Calculated properties

Within HSE06, the Pt-Ti-Cu compound PtTiCu2 [Cmmm, No. 65] is found to have a lowest q = 0 optical phonon frequency ν_opt (minus sign if imaginary) of 103.9 1/cm.
Ca3In6BiSb2 [C2/m] was studied in r2SCAN, where its DOS near E_F (about ±0.4 eV) equals 0.382 states/eV per atom.
Within PBEsol, Cl6 Ge1 K2 Zn1 [R3, No. 146] is found to have a lowest q = 0 optical phonon frequency ν_opt (minus sign if imaginary) of 35.07 1/cm, an orientationally averaged electronic relative permittivity ε_r,∞ of 2.759, a direction-averaged n(0) of 1.661 and a linear birefringence (e-ray index minus o-ray index) of -0.077.
Within r2SCAN, cadmium gallium telluride [R-3m, No. 166] is found to have a DOS near E_F (about ±0.2 eV) of 0.120 states/eV per atom.
Within HSE06, titania-B (ε_[010] = +1%, uniaxial) is found to have a computed minimum direct energy gap of 4.553 eV. In experiments on unstrained TiO2 (anatase, I41/amd), the smallest direct gap is 3.5 eV.
Within rVV10, Al3 Ga1 N3 Sb1 [P3m1, No. 156] is found to have a lowest q = 0 optical phonon frequency ν_opt (minus sign if imaginary) of 38.48 1/cm.
Within PBEsol, the W-Ni-Mg-Zn compound W2Ni6Mg3Zn [I4mm, No. 107] is found to have a DOS near E_F (about ±0.4 eV) of 0.541 states/eV per atom, a polycrystalline shear modulus in the Voigt-Reuss-Hill approximation of 76.73 GPa, a modulus of elasticity (Hill average) of 196.6 GPa, a Γ-point frequency of the computational cell's topmost phonon branch of 396.8 1/cm, a mixing energy relative to WNi3Zn2 and WNi3Mg2 in the P4/mmm structure of -7.931 meV/atom and a VRH Poisson's ratio of 0.281.
HfGeO4 [I41/amd] was studied in HSE06, where its computed bandgap energy equals 6.2 eV.
F1 I2 Y1 [P63/mmc, No. 194] (biaxially strained by +3% in the (11-20) plane, cell otherwise fixed) was studied in r²SCAN+D3(BJ)-ATM, where its E_strained − E_unstrained equals 8.336 meV/atom and its avg. in-plane stress (+ = tension) equals 1.390 GPa.
the Mn-Li compound MnLi5 [Cmmm, No. 65] was studied in PBEsol+SOC (remark: not the ground state), where its computed bandgap energy equals 0.0 eV.
the Hf-V-Pt compound Hf2V3Pt [R-3m, No. 166] (under uniaxial strain of +1.5% in the [0001] direction, other dimensions fixed) was studied in OFR2, where its DOS near E_F (about ±0.2 eV) equals 0.798 states/eV per atom, its E_strained − E_unstrained equals 3.283 meV/atom and its uniaxial tensile stress (negative in compression) equals 4.846 GPa.
Within GAM, Cd2 Ge1 N4 Si1 [I-4, No. 82] (remark: without LO-TO splitting) is found to have a maximum zone-center phonon frequency (no LO-TO splitting) of 798 1/cm.
Within r2SCAN, the Y-Sn compound YSn [Cmcm, No. 63] is found to have a volumetric mass density of 6.259 g/cm^3, a mean distance to the closest neighbouring atom of 3.063 Å, a lattice constant a of 4.500 Å, a unit-cell edge length b of 11.42 Å, a c-axis lattice parameter of 4.286 Å and a mean Sn-site bond distance (CN = 2) of 3.018 Å.
Within LDA, the Pt-Au compound Pt3Au2 [P-3m1, No. 164] ((11-20) in-plane biaxial strain of +3%) is found to have a DOS near E_F (about ±0.2 eV) of 0.971 states/eV per atom.
tungsten molybdenum carbide (W3MoC4) [Cmm2, No. 35] was studied in PBEsol, where its formation energy per atom equals -0.2 eV per atom.
Within optB86b-vdW, Ca2 F1 In1 O3 [P4/nmm, No. 129] is found to have a CBM effective mass of 0.39 m0.
As6 In7 P1 [R3m, No. 160] was studied in r²SCAN+D4, where its formation energy per atom equals -0.4 eV per atom.
Within M06-2X, gold scandium oxide (AuScO2) [R-3m, No. 166] is found to have a computed bandgap energy of 6.2 eV.
Within r2SCAN, rock-salt zirconium mononitride [Fm-3m, No. 225] (biaxially strained by +1.6% in the (110) plane, cell otherwise fixed) is found to have a DOS near E_F (about ±0.2 eV) of 0.335 states/eV per atom, an avg. Fermi velocity v_F of 10.10 10⁵ m/s, a Drude plasma energy ħω_p averaged over directions of 8.641 eV, a direction-averaged ρλ of 6.915 10⁻¹⁶ Ω m², an E_strained − E_unstrained of 11.43 meV/atom and an avg. in-plane stress (+ = tension) of 9.161 GPa. Experimentally, ZrN (Fm-3m) has a plasma energy of 8.07 eV (film, 295 K, Drude-Lorentz fit to published optical spectra).
Within SevenNet-l3i5 (machine-learned potential), yttrium orthotantalate [Cmc21, No. 36] is found to have a formation energy per atom of -3.2 eV per atom. Measurements on YTaO4 (M' monoclinic, P2/c) find a formation enthalpy of -2067 kJ/mol (powder, 298 K, oxide melt solution calorimetry with literature oxide enthalpies).
the Zr-V-Sn compound ZrVSn [I4/mmm, No. 139] was studied in HSEsol+SOC, where its computed bandgap energy equals 0.0 eV.
Within BLYP, the V-Rh compound VRh [Pm-3m, No. 221] is found to have a formation energy per atom of -0.3 eV per atom.
the Cr-Mo-Rh-Pt compound CrMo2Rh6Pt3 [C2/m, No. 12] was studied in SevenNet-0 (machine-learned potential), where its bulk modulus equals 242 GPa.
magnesia [P3m1, No. 156] was studied in SevenNet-0 (machine-learned potential), where its lowest q = 0 optical phonon frequency ν_opt (minus sign if imaginary) equals 92.67 1/cm.
Within r2SCAN, magnesium vanadium oxide (Mg2VO4) [C2/m, No. 12] is found to have a net magnetization of 0.1 Bohr magnetons per atom.
cotunnite hafnium dioxide [Pnma, No. 62] was studied in PBEsol (remark: without LO-TO splitting), where its maximum zone-center phonon frequency (no LO-TO splitting) equals 690 1/cm. Experimentally, HfO2 (monoclinic, P21/c) has a highest zone-centre phonon of 774 cm⁻¹ (highest Raman-active mode, Raman spectroscopy).
Within PET-MAD-S 1.6 (machine-learned potential), Au1 C2 Hf4 Si1 [P-6m2, No. 187] (remark: without LO-TO splitting) is found to have a maximum zone-center phonon frequency (no LO-TO splitting) of 562 1/cm.
HfZr2CN2 [Imm2] was studied in PBEsol, where its room-temperature resistivity equals 12 micro-ohm cm.
Within MACE-MPA-0 (machine-learned potential), barium actinium gallium oxide (BaAcGaO4) [I4mm, No. 107] is found to have a formation energy per atom of -2.8 eV per atom.
Within r2SCAN, the Sc-Mo-Al-Ga compound Sc2MoAl2Ga [C2/m, No. 12] (sheared by +5.4% between the [010] and [100] axes) is found to have a lowest q = 0 optical phonon frequency ν_opt (minus sign if imaginary) of 127.2 1/cm.
Within PBEsol, the Ca-Y-Au-Li compound Ca3YAu4Li4 [Cm, No. 8] is found to have a cell volume per atom of 21 A^3/atom.
C1 Mo1 N3 Zr3 [Amm2, No. 38] was studied in PET-MAD-S 1.6 (machine-learned potential), where its cell volume per atom equals 12 A^3/atom.